Calculated properties

crystal; method; lattice parameter a [Å]; experiment
Th3P4-type La3Te4; DFT (LDA); 9.450; a = 9.628 Å (diffraction)